According to DFT (r2SCAN), HfPd₄Pt₄ [I4/mmm] has a volume per atom of 15.5 Å³ per atom.
When K2Pb2O3 (I213) is measured, the volume is 21.31 Å³/atom (diffraction). At the DFT (r2SCAN) level, K₂Pb₂O₃ [I2₁3] shows a volume per atom of 21.5 Å³ per atom.
According to r2SCAN+U, MnCm₂O₄ [I4/mmm] has a volume per atom of 14.0 Å³ per atom.
According to DFT (r2SCAN), MgMnGe [P4/nmm] has a volume per atom of 18.4 Å³ per atom.
At the DFT (PBE) level, TiB₁₂ [Fm3̄m] shows a volume per atom of 7.6 Å³ per atom.
According to DFT (r2SCAN), Ca₃Zn₆Ga₂N₈ [P3m1] has a volume per atom of 12.1 Å³ per atom.
According to hybrid DFT (HSE06), La2CrVO6 [P21/c] has a volume per atom of 11.9 Å³ per atom.
According to r2SCAN+rVV10, CsZnAs [P6₃/mmc] has a volume per atom of 30.0 Å³ per atom.